{"compound": "Mg2AgGaS4", "space_group": "I-42m", "system": "(100) face, 8.5 Å film", "method": "GGA-PBEsol", "surface formation energy [J m⁻²]": 0.9}
{"compound": "La2CrGa6", "space_group": "Fm-3m", "method": "N12", "remark": "not the ground state", "density of states within about 0.4 eV of the Fermi energy [states/eV per atom]": 0.546, "near-EF spin polarization [%]": 21.59, "maximum local spin moment [Bohr magnetons]": 1.165}
{"compound": "Sr8RhAu2", "space_group": "C2/m", "system": "silver substitutional on gold, 1 in 6", "method": "r²SCAN", "substitution energy E_sub [eV]": 1.3}
{"compound": "NiCu2Zn3", "space_group": "P4/mmm", "system": "(110) face, 7.6 Å film", "method": "LDA", "density of states within about 0.2 eV of the Fermi energy [states/eV per atom]": 0.432}
{"compound": "KHO", "space_group": "P21/c", "system": "(010) face, 7.9 Å film", "method": "HSEsol", "E_vac − E_VBM [eV]": 5.1}
{"compound": "Rb4CdZnSn2", "space_group": "C2/m", "system": "Ag substituting for Zn, 1 in 4", "method": "SevenNet-l3i5+D3(BJ) (machine-learned potential)", "substitution energy E_sub [eV]": 0.1}
{"compound": "Mg6Ag2Ga", "space_group": "P-3m1", "system": "neutral Ag-on-Mg antisite (next to 4 Ag, 3 Ga and 7 Mg), 36-atom cell", "method": "HSE", "density of states within about 0.4 eV of the Fermi energy [states/eV per atom]": 0.251}
{"compound": "Ga7AlSe7S", "space_group": "P3m1", "system": "neutral Ga-on-Se antisite (site 6 of 7), 48-atom cell", "method": "r²SCAN+D3(BJ)-ATM", "remark": "doubtful: the moment doesn't fit the electron count, so bands are partly filled on this k-mesh", "net μ_spin per cell [Bohr magnetons]": 0.617, "maximum local spin moment [Bohr magnetons]": 0.095}
{"compound": "In6P2As3Sb", "space_group": "P3m1", "system": "tin substitutional on phosphorus (site 1 of 2), 1 in 6", "method": "r²SCAN+SOC", "density of states within about 0.4 eV of the Fermi energy [states/eV per atom]": 0.421}
{"compound": "MnAu2Al", "space_group": "P63/mmc", "system": "neutral gold-site vacancy, 32-atom cell", "method": "HSE", "density of states within about 0.4 eV of the Fermi energy [states/eV per atom]": 0.267, "near-EF spin polarization [%]": -11.31, "net μ_spin per cell [Bohr magnetons]": 35.72, "maximum local spin moment [Bohr magnetons]": 4.605}
{"compound": "La5NO2Se2S2", "space_group": "C2/m", "method": "r²SCAN", "average electron effective mass [m_0]": 1.32}
{"compound": "Ta2Ir2AlSb", "space_group": "I-42d", "method": "GGA-PBEsol", "remark": "doubtful", "average electron effective mass [m_0]": 0.27}
{"compound": "Pd3Ni7", "space_group": "C2/m", "method": "MEAM (force field)", "remark": "without LO-TO splitting", "highest optical phonon frequency at Γ [cm⁻¹]": 273}
{"compound": "Sc2CSe", "space_group": "R3m", "method": "HSE", "calculated bandgap energy [eV]": 1.5}
{"compound": "Ti2Ag3", "space_group": "P4/nmm", "method": "r²SCAN", "calculated bandgap energy [eV]": 0.0}
{"compound": "WSSe", "space_group": "Pnma", "method": "HISS", "calculated bandgap energy [eV]": 1.6, "measured": "WSSe (P3m1): optical gap 1.84 eV (film, 1 layer, photoluminescence band centre)"}